Computed values

YMn2Ga2 (I4/mmm) / HSE06 hybrid DFT (remark: not the ground state) / magnetic moment per atom 1.45 μB per atom
Cu<sub>2</sub>BiScSe<sub>4</sub> (I-42m, #121) / r2SCAN meta-GGA / cell volume per atom 26.0 Å³ per atom
CePtSi (I41md), at 4.5 GPa / HSE06 hybrid DFT / calculated E<sub>g</sub> 0.00 eV; vs measured: CePtSi (I41md) at ambient pressure: band gap 0 eV (a metal, no gap)
Co4AgRu5 (P4/mmm) / r2SCAN meta-GGA (remark: doubtful) / ΔE<sub>f</sub> 0.32 eV atom⁻¹
MgAu<sub>5</sub>Ag<sub>2</sub> (I4/mmm, #139) / PET-MAD-S 1.6 (machine-learned potential) / stiffness matrix element C44 33.33 GPa / ν<sub>H</sub> 0.390 / longitudinal sound speed in the polycrystalline material 3.078 km s⁻¹ / v<sub>t</sub> (polycrystal) 1.308 km s⁻¹ / Debye temperature derived from elastic moduli 169.3 K
Ca<sub>3</sub>Cu<sub>2</sub>Zn<sub>2</sub>P<sub>4</sub> (P-3m1, #164) / BEEF-vdW / cell volume per atom 19.3 Å³ per atom; vs measured: volume 18.71 Å³/atom (diffraction)
B<sub>5</sub>PN<sub>2</sub>Sb<sub>2</sub> (I-4m2, #119) / r2SCAN meta-GGA / ΔE<sub>f</sub> 0.37 eV atom⁻¹
In4GaAlN6 (P3) / r2SCAN meta-GGA / cell volume per atom 13.9 Å³ per atom
HfO<sub>2</sub>, two-dimensional crystal / DFT-LDA / CBM depth below vacuum 3.30 eV
W3SSe5 (Cm) / HSE06 hybrid DFT / calculated E<sub>g</sub> 0.00 eV
Co<sub>3</sub>CuAl<sub>3</sub> (R3m, #160) / r2SCAN meta-GGA / D(E) averaged from about 0.2 eV below to about 0.2 eV above E<sub>F</sub> 0.559 states/eV per atom / spin polarization near E<sub>F</sub> -46.51 % / maximum site-projected spin moment 1.998 μ_B
Mg<sub>2</sub>ZnAl (P2<sub>1</sub>/m, #11), P21/m site ordering, fraction of unlike pairs = 0% / r2SCAN meta-GGA / volumetric mass density 3.143 g/cm3 / average nearest-neighbor distance 2.738 Å
Ta<sub>5</sub>WMn<sub>4</sub> (P4/mmm, #123) / r2SCAN meta-GGA / cell volume per atom 14.7 Å³ per atom
Sr<sub>2</sub>Sn<sub>2</sub>SeS<sub>3</sub> (I4/mmm, #139) / PET-MAD-S 1.6 (machine-learned potential) / G<sub>H</sub> 29.22 GPa / aggregate Young's modulus Y (VRH) 73.90 GPa / stiffness matrix element C11 123.2 GPa / stiffness matrix element C12 18.06 GPa / stiffness matrix element C13 17.74 GPa / stiffness matrix element C33 117.7 GPa
LaPtAlO<sub>6</sub> (P312, #149), -2% (10-10) biaxial strain / r2SCAN meta-GGA / D(E) averaged from about 0.2 eV below to about 0.2 eV above E<sub>F</sub> 0.870 states/eV per atom / strain energy 7.205 meV per atom / average in-plane normal stress (+ tensile, − compressive) -4.343 GPa
TaPtS2Se2 (P2/m), at 8 GPa / r²SCAN+D3(BJ) / D(E) averaged from about 0.2 eV below to about 0.2 eV above E<sub>F</sub> 0.551 states/eV per atom
PbSiCl6 (Fm-3m) / PBEsol+D3 (remark: doubtful) / hole effective mass m<sub>h</sub>* harmonically averaged over directions 1.567 m₀
Al2PSb (I-42d), -2.4% uniaxial strain along [100] / HSE06 hybrid DFT / calculated E<sub>g</sub> 1.74 eV
W<sub>2</sub>Cr<sub>3</sub>N<sub>5</sub> (P-6m2, #187) / r2SCAN meta-GGA / D(E) averaged from about 0.2 eV below to about 0.2 eV above E<sub>F</sub> 0.813 states/eV per atom
In<sub>2</sub>AgP (Cmcm, #63) / GGA-PBEsol / ΔE<sub>f</sub> 0.11 eV atom⁻¹
Be<sub>2</sub>Mg<sub>3</sub>Se<sub>2</sub>Te<sub>3</sub> (R3m, #160), lattice parameters set to Be<sub>2</sub>Cd<sub>3</sub>Se<sub>2</sub>Te<sub>3</sub> values / MGGAC / electron effective mass 0.30 m₀
Ti<sub>2</sub>V<sub>6</sub>C<sub>4</sub>AsP<sub>3</sub> (Cm, #8) / HSE06 hybrid DFT / D(E) averaged from about 0.4 eV below to about 0.4 eV above E<sub>F</sub> 0.286 states/eV per atom
NbAl<sub>6</sub> (C2/m, #12) / GGA-PBEsol / lowest optical phonon frequency at Γ (imaginary shown as negative) 116.5 1/cm
Zr<sub>2</sub>Al<sub>3</sub> (Fdd2, #43), -1% (001) biaxial strain / PET-MAD-S 1.6 (machine-learned potential) / strain energy 2.560 meV per atom / average in-plane normal stress (+ tensile, − compressive) -2.295 GPa
AlAsO<sub>4</sub> (C222<sub>1</sub>, #20) / HLE16 / electron effective mass 0.87 m₀
Cs<sub>2</sub>PdH<sub>6</sub> (Fm-3m, #225) / GGA-PBEsol (remark: without LO-TO splitting) / highest Γ-point phonon frequency 1946 1/cm
KGaGeO<sub>4</sub> (I-4, #82) / GGA-PBEsol / electron effective mass 0.44 m₀
Ti<sub>5</sub>Mo<sub>3</sub>C<sub>2</sub>N<sub>2</sub> (C2, #5) / r2SCAN meta-GGA / shortest center-to-vertex distance in the N coordination polyhedron 2.030 Å / maximum first-shell N–neighbour separation r<sub>max</sub> 2.160 Å
C4H5N3O2 (P1), at 2 GPa / BLYP+D3 / calculated lowest direct bandgap 2.047 eV
CuGeOS (P4/nmm, #129) / LDA (VWN) / D(E) averaged from about 0.2 eV below to about 0.2 eV above E<sub>F</sub> 0.346 states/eV per atom
Ag2CuBi3 (P3m1) / OFR2 / D(E) averaged from about 0.2 eV below to about 0.2 eV above E<sub>F</sub> 0.353 states/eV per atom
Ta<sub>2</sub>O<sub>5</sub> (C2/m, #12), -1.5% (010) biaxial strain / HSE06 hybrid DFT / maximum first-shell Ta–neighbour separation r<sub>max</sub> 2.049 Å